cubic niobium-tin by GGA-PBEsol -> formation energy from the elements -0.22 eV per atom [experiment: NbSn0.3333 (alloy, Pm-3n): formation enthalpy = -21.59 kJ/mol (298 K, Knudsen effusion mass spectrometry at high temperature)]
In2Ga2P2AsSb [C2], 3 + 3 superlattice by DFT-LDA (remark: doubtful: it includes the strain energy of another functional's geometry) -> formation energy from the elements -0.20 eV per atom
Ag₂ZnCdInGa [Pm], superlattice period 2 + 2 by r2SCAN+SOC (remark: doubtful: it includes the strain energy of another functional's geometry) -> formation energy from the elements 0.04 eV per atom
Fr₂ZnCdAs₂ [P6̄m2], superlattice period 1 + 1 by r2SCAN+SOC -> formation energy from the elements -0.48 eV per atom
RbKH₂S₂O₆ [P1], superlattice period 1 + 1 by DFT-LDA (remark: doubtful: it includes the strain energy of another functional's geometry) -> formation energy from the elements -1.78 eV per atom
Mn₄Fe [I4/m] by r²SCAN (remark: doubtful: it includes the strain energy of another functional's geometry) -> formation energy from the elements 0.42 eV per atom
Ba₂Ag₂BiSb [P6̄m2], superlattice period 1 + 1 by r²SCAN -> formation energy from the elements -0.86 eV per atom
ScAlTe2 [P-3m1], 4 + 4 superlattice by PET-OMat-S (machine-learned potential) -> formation energy from the elements -0.67 eV per atom